Compound; Space group; Case; expt.; Theory; Remark; Result
Pb₄Cd₂Te₅Se; C2/m; under biaxial strain of -2% in the (001) plane; -; PBE0; -; "energy relative to the unstrained cell 5.229 meV/atom; mean in-plane stress, positive in tension -1.348 GPa"
hexagonal W₂N₃; -; at a pressure of 6 GPa; -; r2SCAN+D3(BJ); -; density of states within about 0.2 eV of the Fermi level 0.345 states/eV per atom
Cu₂Ni₃Sn₂; C2/m; at a pressure of 6 GPa; -; r²SCAN; -; density of states within about 0.2 eV of the Fermi level 0.527 states/eV per atom
Mo3Pt3Co2; Pmm2; +3% shear strain between [001] and [100]; -; PBEsol; -; "density of states within about 0.2 eV of the Fermi level 0.989 states/eV per atom; spin polarisation near the Fermi level -20.19 %; largest spin moment on one atom 1.399 μB; energy relative to the unstrained cell 4.416 meV/atom; shear stress 3.376 GPa"
Ti₃Pd₅; P4/mmm; -; -; rev-vdW-DF2; -; volume 15.4 Å³ per atom
Ta2Co3Ir; R-3m; -; -; r²SCAN; -; energy of formation -0.27 eV per atom
BaSi₂; P4₃32; under biaxial strain of -1.5% in the (001) plane; BaSi2 (Pnma): smallest direct gap = 1.39 eV (film, 500 nm, 295 K, direct absorption edge from photocurrent spectrum); r²SCAN; doubtful: the gap is so narrow that the bands may be crossed or inverted; computed smallest direct gap 0.156 eV
KPbTa₂O₆; Fm-3m; [110] axis strained uniaxially by +2%; -; rSCAN; -; density of states within about 0.2 eV of the Fermi level 0.239 states/eV per atom
Pb₂YNbO₆; C2/m; (001) biaxial strain, ε∥ = +2.4%, ε⊥ = 0; -; PET-OMat-S (machine-learned potential); -; "energy relative to the unstrained cell 14.93 meV/atom; mean in-plane stress, positive in tension 6.415 GPa"
Co9Se8; Fm-3m; -; formation enthalpy = -617.6 kJ/mol (298.15 K, direct synthesis calorimetry); OFR2; doubtful: it includes the strain energy of another functional's geometry; energy of formation -0.30 eV per atom
ZnMn₂CrO₆; R3; under biaxial strain of +1.5% in the (0001) plane; -; PBEsol; doubtful: the average over energy may be far from the value at the Fermi level itself, and can even change the other way; "density of states within about 0.2 eV of the Fermi level 0.260 states/eV per atom; spin polarisation near the Fermi level 96.08 %"
Zr₅As₄; P6₃/mcm; -; -; PET-MAD-S 1.6 (machine-learned potential); -; "elastic constant C44 57.05 GPa; Poisson's ratio (Hill average) 0.286; longitudinal speed of sound in a polycrystal 5.278 km/s; transverse speed of sound in a polycrystal 2.891 km/s; elastic Debye temperature 359.8 K"
KNdSe₂; R-3m; -; -; LDA; -; computed band gap 0.00 eV
ordered LaP₀.₂Sb₀.₈; I4/mmm; -; -; HSE06; -; density of states within about 0.2 eV of the Fermi level 0.056 states/eV per atom
C6H2Br4; P21/c; -; -; HSE06+BSE; -; "binding energy of the lowest direct exciton 1.393 eV; energy of the lowest bright exciton 3.660 eV; refractive index at 589 nm with excitons 2.091"
GaAlPAs; P3m1; under biaxial strain of -1.5% in the (0001) plane; -; PET-MAD-S 1.6 (machine-learned potential); -; "energy relative to the unstrained cell 5.373 meV/atom; mean in-plane stress, positive in tension -2.728 GPa"